First-principles data

[PBE+D3(BJ)] In2SbBr (P-6m2), at 1 GPa: DOS within ~0.2 eV of EF = 0.337 states/eV per atom
[MACE-MPA-0 (machine-learned potential)] PtNiSi (Amm2): formation enthalpy = -0.6 eV atom⁻¹
[DFT (PBEsol)] Ba2FeTaO6 (Fm-3m): highest spin moment of any atom = 3.951 μ_B
[HSE06@PBE] tetragonal BaSnF₄: calculated lowest direct bandgap = 4.431 eV
[BLYP+U] MgMnF₄ (Cmmm), +3% axial strain in the [010] direction: highest spin moment of any atom = 4.694 μ_B
[DFT (PBEsol)] GaAl₇N₈ (P4/mmm): formation enthalpy = -1.3 eV atom⁻¹
[PBE0@PBE] BiSbSeTe₂, sheet, uniaxial strain εyy = +3%, y in-plane and ⊥ shortest lattice vector: calculated band gap = 1.5 eV
[PET-OMat-S (machine-learned potential)] Ru₃Co₆Cu₅ (P3m1), -0.5% axial strain in the [0001] direction: energy relative to the unstrained structure = 0.243 meV atom⁻¹, σ (uniaxial, tension positive) = -1.307 GPa
[DFT-LDA] K₅AgS₃ (P-62m) (remark: doubtful): direction-averaged hole mass mh (harmonic mean) = 3.729 m0
[MACE-MPA-0 (machine-learned potential)] ZnGeN₂ (P2₁/c): V/N = 12 Å^3/atom [experimental value: ZnGeN2 (Pna21): volume 11.40 Å³/atom (diffraction)]
[DFT (PBE)] S₂MoO₉ (P4/mmm): mass density = 3.588 g/cm³, mean nearest-neighbour distance = 1.754 Å, a = 3.673 Å, length of lattice vector c = 10.43 Å, ⟨dNN⟩ (S site, 6-fold coordination) = 1.785 Å
[DFT-LDA] MoReS₃Se (P3m1): DOS within ~0.2 eV of EF = 0.406 states/eV per atom
[DFT (PBE)] SnS, sheet: average in-plane Young's modulus Y2D = 23.94 N/m
[MACE-MPA-0 (machine-learned potential)] TiAlO₃ (R3c): formation enthalpy = -3.0 eV atom⁻¹
[PBE+D3(BJ)] wurtzite AlAs (P63mc), +2% biaxial strain in the (0001) plane (remark: without LO-TO splitting): ω_max(Γ) = 355 cm⁻¹ [experimental value: unstrained AlAs (zinc blende, F-43m): highest zone-centre phonon 363 cm⁻¹ (Raman)]
[GFN1-xTB (tight binding)] WS₂, sheet, uniaxial strain εyy = +0.5%, y in-plane and ⊥ shortest lattice vector: calculated lowest direct bandgap = 2.124 eV
[PET-MAD-S 1.6 (machine-learned potential)] Ga3NPAs (P3m1): G_VRH = 49.28 GPa, VRH-averaged elastic modulus E = 125.5 GPa, elastic stiffness coefficient c11 = 155.2 GPa, elastic stiffness coefficient c12 = 62.56 GPa, elastic stiffness coefficient c13 = 49.04 GPa, elastic stiffness coefficient c33 = 203.7 GPa
[PET-OMAD-S+D3(BJ) (machine-learned potential)] pyrite-type RuS₂ (remark: without LO-TO splitting): ω_max(Γ) = 437 cm⁻¹
[PET-MAD-S 1.6 (machine-learned potential)] In₃AlSb₂As₂ (R3m): K0 = 51 GPa
[PET-OMat-S (machine-learned potential)] InGa₄AlN₆ (Cm), ε_biax = -1% in the (010) plane: energy relative to the unstrained structure = 2.508 meV atom⁻¹, average in-plane stress (σxx + σyy)/2 (tensile > 0) = -3.374 GPa
[DFT (PBEsol)] GeBiSbS4 (I-4m2): V/N = 23 Å^3/atom
[SCAN] AlB2-type TaB₂ (P6/mmm), at p = 6 GPa: calculated band gap = 0.0 eV [experimental value: TaB2 (P6/mmm) at ambient pressure: band gap 0 eV (metallic, no gap)]
[MACE-MPA-0 (machine-learned potential)] BVC₂ (R3m): lowest Γ-point phonon frequency excluding acoustic modes (imaginary reported as negative) = 97.70 cm⁻¹
[DFT (PBE)] Y₃In₂N₅ (R-3m): formation enthalpy = -0.9 eV atom⁻¹